| formula | symmetry | case | lab value | theory | remark | result |
|---|---|---|---|---|---|---|
| β-Li3PO4 | Pmn21 | N substituting for O (site 2 of 3), 1 in 16 | - | r2SCAN | - | energy of substitution 5.38 eV |
| Ta2AsP(010) surface | Imm2, orthorhombic | 6.8 Å film | - | PBEsol | - | electron work function 4.79 eV |
| WMoS2Se2 | P-6m2, hexagonal | antimony substituting for molybdenum (Sb_Mo), 1 in 4 | - | PBE+D3(BJ) | - | lattice parameter a 3.301 Å; lattice parameter c 12.23 Å; doped-site bond distance d_avg, averaged over the 6 nearest neighbours 2.555 Å; volume change per atom 3.969 % |
| Mg3ZnO4 | C2/m, monoclinic | neutral magnesium vacancy (V_Mg) (site 2 of 2), 32-atom cell | - | PBEsol | - | M_tot per cell 1.966 μB; maximum local spin moment 0.172 μB |
| rutile MgF2 | P42/mnm | - | formation enthalpy = -263.5 kcal/mol (single crystal, 298 K) | rVV10 | doubtful: it includes the strain energy of another functional's geometry | formation enthalpy -3.74 eV per atom |
| Ga3PAs2 | P3m1, trigonal | neutral arsenic vacancy (V_As) (site 2 of 2), under +0.5% of biaxial strain in the (0001) plane ({111} on the underlying cubic axes), 24-atom cell, from the pure elements | - | PBE | - | E_form 2.88 eV |
| ReW2MoO12 | P4mm, tetragonal | - | - | PBEsol | doubtful: the cell and its end members may not have kept one structure | enthalpy of mixing ΔH_mix from the P4mm end members W3MoO12 and Re3MoO12 10.64 meV per atom |
| NaGdO2 | I4_1/amd, tetragonal | neutral oxygen vacancy (V_O), 32-atom cell | - | PBE | - | average nearest-neighbor outward relaxation at the defect site 0.035 Å; max. displacement of host atoms 0.135 Å |
| TiSe(001) surface | Pnma, orthorhombic | 12.5 Å film | - | r2SCAN | - | D(E) averaged from about 0.2 eV below to about 0.2 eV above EF 0.673 states/eV per atom |
| MgCdSSe | P3m1, trigonal | - | - | PBE | - | calculated bandgap 1.45 eV |
| W2Mo2Se7Te | P3m1, trigonal | - | - | HSE06@PBE | - | calculated maximum bandgap in the neighbourhood of the Fermi energy 1.005 eV; calculated energy separation between the highest filled and lowest empty states 1.005 eV |
| pyrite-type PtBi2 | Pa-3 | - | - | r2SCAN | - | D(E) averaged from about 0.4 eV below to about 0.4 eV above EF 0.329 states/eV per atom |
| α-Ga2O3(0001) surface | R-3c, rhombohedral | 9.0 Å film | - | PET-OMat-S (machine-learned potential) | - | surface energy γ 0.91 J/m^2 |
| CdMnCl4 | C2/m, monoclinic | two-dimensional structure, 1 layer | - | LDA | - | valence band maximum below the vacuum level 6.47 eV |
| IrPd2NiGe2 | P2_1/m, monoclinic | - | - | PBE | - | bulk modulus K 163 GPa |
| InTe | P63/mmc | - | InTe (Fm-3m): volume = 29.22 Å³/atom (diffraction) | r2SCAN+D3(BJ) | - | volume per atom 36.1 Å³/atom |
| Li2ZnOSe | P4/mmm | Mg substituting for Li, 1 in 16 | - | PBE | - | lattice parameter a 3.978 Å; lattice parameter c 4.150 Å; doped-site bond distance d_avg, averaged over the 2 nearest neighbours 1.993 Å; volume change per atom 2.067 % |
| CsCl-type CsH | Pm-3m | (110) surface, 5.4 Å film | - | PBEsol | - | E_vac − E_CBM 0.66 eV |
| CoNiCu | P3m1, trigonal | - | - | PET-OMat-S (machine-learned potential) | - | formation enthalpy 0.05 eV per atom |
| PtPdNi2Ge4 | Pm, monoclinic | - | - | BLYP | - | formation enthalpy -0.22 eV per atom |
| Ge3Si3N8 | Pm, monoclinic | neutral germanium vacancy (V_Ge) (site 1 of 3), 28-atom cell | - | PBE | - | maximum local spin moment 0.913 μB |
| GaBP2 | R3m | Si substituting for P (next to 3 B and 1 Ga), under +1.6% of biaxial strain in the (0001) plane ({111} on the underlying cubic axes), 1 in 14 | - | PBE | - | lattice parameter a 3.602 Å; lattice parameter c 17.77 Å; doped-site bond distance d_avg, averaged over the 4 nearest neighbours 2.233 Å; volume change per atom 0.719 % |
| Al2CS | R-3m | (11-20) surface, 4.8 Å film | - | PBE | - | mean nearest-neighbour distance 2.044 Å; slab thickness between the outermost nuclei 3.685 Å; shortest nearest-neighbor distance 1.652 Å |
| WMo3Se2Te6 | Imm2, orthorhombic | phosphorus substituting for selenium (P_Se), 1 in 4 | - | PET-OMat-S (machine-learned potential) | doubtful: it includes the strain energy of another functional's geometry | energy of substitution 0.94 eV |
| PbSb2Te4 | R-3m, rhombohedral | two-dimensional structure, 1 layer | - | r2SCAN+rVV10 | - | mean nearest-neighbour distance 3.084 Å; thickness between the outermost atoms 11.22 Å; lattice parameter a 4.346 Å |
| NbSn2(010) surface | Fddd, orthorhombic | 9.9 Å film | - | r2SCAN+rVV10 | - | electron work function 4.02 eV |
| Mg2MnB6(001) surface | C2/m, monoclinic | 6.1 Å film | - | SevenNet-0 (machine-learned potential) | - | surface energy γ 1.56 J/m^2 |
| Pt2Si(100) surface | I4/mmm, tetragonal | 9.8 Å film | - | SevenNet-l3i5 (machine-learned potential) | doubtful | surface energy γ 1.13 J/m^2 |
| W2S3Se | Pmc2_1, orthorhombic | two-dimensional structure, 1 layer | - | optB88-vdW | doubtful | E_vac − E_CBM 4.12 eV |
| SiGeC2 | P-4m2 | - | - | PET-OMAD-S (machine-learned potential) | - | volume per atom 11.1 Å³/atom |
| ZnSb2O4 | P4_2/mbc, tetragonal | manganese substituting for zinc (Mn_Zn), 1 in 4 | - | PBE | - | lattice parameter a 8.722 Å; lattice parameter c 6.091 Å; doped-site bond distance d_avg, averaged over the 6 nearest neighbours 2.169 Å; volume change per atom 0.909 % |
| ScGaN2 | P3m1 | neutral N interstitial, 36-atom cell | - | r2SCAN | - | M_tot per cell 1 μB; maximum local spin moment 0.423 μB |